{"compound": "Li3In3SiTe4Se4", "space_group": "Pc, no. 7", "method": "r²SCAN+rVV10", "density [g/cm^3]": 4.54, "energy above the lowest-energy combination of other phases [meV per atom]": 38, "cohesive energy (E_coh) [eV atom⁻¹]": 3.30}
{"compound": "CuInZrSe2S", "space_group": "Pnma, no. 62", "method": "r²SCAN+rVV10", "formation energy [eV atom⁻¹]": -1.0}
{"compound": "K8HC13O(OH)7", "space_group": "P-1, no. 2", "method": "r²SCAN+rVV10", "formation energy [eV atom⁻¹]": -0.9}
{"compound": "RaPdSi", "space_group": "P2_13, no. 198", "system": "(111) slab", "method": "PBEsol", "surface energy γ [J m⁻²]": 1.0}
{"compound": "alpha-Ni2SiO4", "method": "r2SCAN", "largest atomic magnetic moment [μ_B]": 1.67, "volume magnetization μ0M [T]": 0.00, "energy of the lowest non-ferromagnetic order relative to the ferromagnetic state [meV per magnetic atom]": -7, "experiment": "ordered moment = 2.03 μB (for Ni, 2 K, neutron powder diffraction)"}
{"compound": "CaSnTeO6", "space_group": "P312, no. 149", "method": "r²SCAN+rVV10", "volume per atom [Å³/atom]": 13}
{"compound": "ordered Mg0.5Hg0.25Zn0.25Se", "space_group": "I-42m, no. 121", "method": "r²SCAN+rVV10", "density [g/cm^3]": 5.09, "energy above the lowest-energy combination of other phases [meV per atom]": 29, "cohesive energy (E_coh) [eV atom⁻¹]": 3.09}
{"compound": "AgIn3TeSe4", "space_group": "P1", "system": "neutral Ag vacancy", "method": "r²SCAN+rVV10", "total magnetic moment change ΔM upon vacancy formation [μ_B]": 1}